{"formula": "tetragonal SrPbTi2O6", "sg": "I-42m, tetragonal", "case": "16 GPa", "xc": "DFT-PBEsol", "average volume per atom [Å^3/atom]": 11}
{"formula": "trigonal Ge2Ga2Te5", "sg": "P-3m1, trigonal", "xc": "DFT (LDA)", "average volume per atom [Å^3/atom]": 26}
{"formula": "NaCl-type hafnium monocarbide", "case": "under biaxial strain of -2.4% in the (001) plane", "xc": "PET-OMat-S (machine-learned potential)", "average volume per atom [Å^3/atom]": 12}
{"formula": "MgZnO2", "sg": "P4/mmm", "case": "-2.4% uniaxial strain along [110]", "xc": "DFT-PBEsol", "average volume per atom [Å^3/atom]": 9}
{"formula": "tetragonal CaPbTi2O6", "sg": "P4mm, tetragonal", "xc": "DFT-PBE", "average volume per atom [Å^3/atom]": 13}
{"formula": "trigonal GeBi4Te7", "sg": "P-3m1, trigonal", "xc": "DFT (LDA)", "average volume per atom [Å^3/atom]": 32}
{"formula": "rhombohedral Pb3LaTa3O12", "sg": "R3m, rhombohedral", "case": "uniaxial [0001] strain of +2%", "xc": "PET-OMAD-S+D3(BJ) (machine-learned potential)", "average volume per atom [Å^3/atom]": 13}
{"formula": "Sc2In2AlN5", "sg": "R3m", "case": "-2.25% uniaxial strain along [0001]", "xc": "DFT-PBEsol", "average volume per atom [Å^3/atom]": 11}
{"formula": "PtAl", "sg": "P-6m2", "xc": "DFT-PBE", "average volume per atom [Å^3/atom]": 15}
{"formula": "orthorhombic MgInAlO4", "sg": "Imma, orthorhombic", "case": "uniaxial [001] strain of +2%", "xc": "BLYP", "average volume per atom [Å^3/atom]": 12}
{"formula": "K2PtBr4", "sg": "P4/mmm", "xc": "DFT-PBEsol", "average volume per atom [Å^3/atom]": 33}
{"formula": "spinel nickel orthogermanate", "case": "under biaxial strain of +1.5% in the (001) plane", "xc": "CHGNet 0.3.0 (machine-learned potential)", "average volume per atom [Å^3/atom]": 10}
{"formula": "rhombohedral Ba3WO6 (tribarium tungstate)", "sg": "R-3, rhombohedral", "xc": "DFT-r2SCAN", "average volume per atom [Å^3/atom]": 19}
{"formula": "Ba3B2P4", "sg": "P212121", "xc": "DFT-PBEsol", "average volume per atom [Å^3/atom]": 28}
{"formula": "tetragonal TiV4Si3", "sg": "I4/mcm, tetragonal", "case": "under biaxial strain of +3% in the (001) plane", "xc": "SevenNet-0 (machine-learned potential)", "average volume per atom [Å^3/atom]": 14}
{"formula": "tetragonal TiTaRu2", "sg": "P4/mmm, tetragonal", "case": "under biaxial strain of +2% in the (110) plane", "xc": "DFT-PBEsol", "average volume per atom [Å^3/atom]": 15}
{"formula": "monoclinic Si4GeCSn2", "sg": "Pm, monoclinic", "xc": "DFT-PBE", "average volume per atom [Å^3/atom]": 22}
{"formula": "hexagonal Li2AuNbO4", "sg": "P-6m2, hexagonal", "xc": "DFT-PBEsol", "average volume per atom [Å^3/atom]": 13}
{"formula": "monoclinic CaZnO2", "sg": "C2/m, monoclinic", "xc": "rigid-ion Morse (force field)", "average volume per atom [Å^3/atom]": 12}
{"formula": "rhombohedral Mg2Zn3O5", "sg": "R3m, rhombohedral", "case": "under biaxial strain of -1% in the (10-10) plane", "xc": "rigid-ion Morse (force field)", "average volume per atom [Å^3/atom]": 12}
{"formula": "orthorhombic GeSi3", "sg": "Pmm2, orthorhombic", "case": "4 GPa", "xc": "Tersoff (force field)", "average volume per atom [Å^3/atom]": 20}
{"formula": "tetragonal RbKSb2O6", "sg": "P4/mmm, tetragonal", "xc": "DFT-PBEsol", "average volume per atom [Å^3/atom]": 13}
{"formula": "InAs", "sg": "P63/mmc", "case": "at 4 GPa", "xc": "PET-OMat-S (machine-learned potential)", "average volume per atom [Å^3/atom]": 23, "lab value": "InAs (F-43m) at ambient pressure: volume = 27.79 Å³/atom (diffraction)"}
{"formula": "tetragonal Na2PbNP", "sg": "P4/mmm, tetragonal", "xc": "DFT-PBE", "average volume per atom [Å^3/atom]": 20}